{"formula": "tetragonal intermetallic PdAuSn", "sg": "I4mm", "case": "Cu substituting for Au, 1 in 9", "xc": "r²SCAN", "unit-cell edge length a [angstrom]": 3.603, "cell length c [angstrom]": 8.378, "doped-site bond distance d_avg, averaged over the 10 nearest neighbours [angstrom]": 2.787, "relative change in volume per atom [%]": -0.976}
{"formula": "Ba2PtCu", "sg": "R3m", "xc": "r²SCAN", "unit-cell edge length a [angstrom]": 4.497, "cell length c [angstrom]": 25.34, "ρ [g cm⁻³]": 5.986, "mean distance to the closest neighbouring atom [angstrom]": 2.940, "smallest interatomic separation [angstrom]": 2.596}
{"formula": "cubic intermetallic ZrRuCoGa", "sg": "F4̄3m", "xc": "r²SCAN", "unit-cell edge length a [angstrom]": 6.143}
{"formula": "MnCu6Ga", "sg": "Amm2", "xc": "PBEsol", "unit-cell edge length a [angstrom]": 4.212, "unit-cell parameter b [angstrom]": 5.115, "cell length c [angstrom]": 8.878}
{"formula": "PbIn2O4", "sg": "Fd-3m", "xc": "HSE06", "unit-cell edge length a [angstrom]": 9.486, "ρ [g cm⁻³]": 7.793, "mean distance to the closest neighbouring atom [angstrom]": 2.230, "average distance d_avg from In to the 6 nearest atoms [angstrom]": 2.209}
{"formula": "orthorhombic palladium phosphide Pd₂P", "sg": "Cmc2₁", "case": "Te substituting for P (9-fold site), 25% Te", "xc": "PBEsol", "unit-cell edge length a [angstrom]": 3.153, "unit-cell parameter b [angstrom]": 17.38, "cell length c [angstrom]": 6.559, "doped-site bond distance d_avg, averaged over the 9 nearest neighbours [angstrom]": 2.784, "relative change in volume per atom [%]": 5.419}
{"formula": "CsNaPH", "sg": "P3m1", "case": "Ge substituting for P, 16.7% Ge", "xc": "r²SCAN", "unit-cell edge length a [angstrom]": 5.135, "cell length c [angstrom]": 4.964, "relative change in volume per atom [%]": 2.824}
{"formula": "CuAl2-type Ta₂Ni", "observed": "a = 6.216, c = 4.872 Å (diffraction)", "xc": "r²SCAN", "unit-cell edge length a [angstrom]": 6.189, "cell length c [angstrom]": 4.841}
{"formula": "Yb₂FeS₄ thiospinel", "observed": "a = 10.838 Å (diffraction)", "xc": "PBEsol", "unit-cell edge length a [angstrom]": 10.67}
{"formula": "monoclinic yttrium vanadium oxide Y₂V₂O₇", "sg": "C2/m", "case": "S substituting for O (site 3 of 3), 1 in 21", "xc": "r²SCAN", "unit-cell edge length a [angstrom]": 6.812, "unit-cell parameter b [angstrom]": 9.479, "cell length c [angstrom]": 5.135, "avg. dopant–NN distance [angstrom]": 2.216, "relative change in volume per atom [%]": 2.629}
{"formula": "rhombohedral platinum telluride Pt₃Te₂", "sg": "R32", "xc": "r²SCAN", "unit-cell edge length a [angstrom]": 6.762, "cell length c [angstrom]": 8.054, "ρ [g cm⁻³]": 13.13, "mean distance to the closest neighbouring atom [angstrom]": 2.659, "smallest interatomic separation [angstrom]": 2.659}
{"formula": "tetragonal intermetallic Mo₅Ag₂", "sg": "I4/mmm", "case": "Zn substituting for Ag, 25% Zn", "xc": "r²SCAN", "unit-cell edge length a [angstrom]": 3.149, "doped-site bond distance d_avg, averaged over the 14 nearest neighbours [angstrom]": 2.964, "relative change in volume per atom [%]": -1.264}
{"formula": "tetragonal strontium scandium arsenide SrScAs", "sg": "I4/mmm", "xc": "r²SCAN", "unit-cell edge length a [angstrom]": 4.425, "cell length c [angstrom]": 16.06, "ρ [g cm⁻³]": 4.383, "mean distance to the closest neighbouring atom [angstrom]": 3.030, "smallest interatomic separation [angstrom]": 2.917}
{"formula": "orthorhombic tantalum vanadium oxide TaVO₅", "sg": "Pnma", "case": "Zn substituting for vanadium, 1 in 4", "xc": "r²SCAN", "unit-cell edge length a [angstrom]": 12.06, "unit-cell parameter b [angstrom]": 5.571, "cell length c [angstrom]": 7.019, "doped-site bond distance d_avg, averaged over the 4 nearest neighbours [angstrom]": 1.890, "relative change in volume per atom [%]": 2.357}
{"formula": "TaSnSe2", "sg": "P-6m2", "case": "Bi substituting for Sn, 1 in 9", "xc": "r²SCAN", "unit-cell edge length a [angstrom]": 3.444, "cell length c [angstrom]": 9.254, "doped-site bond distance d_avg, averaged over the 2 nearest neighbours [angstrom]": 2.977, "relative change in volume per atom [%]": 0.587}
{"formula": "Ca2Rh3CuSb4", "sg": "C222", "xc": "r²SCAN", "unit-cell edge length a [angstrom]": 6.387, "unit-cell parameter b [angstrom]": 6.392, "cell length c [angstrom]": 10.49}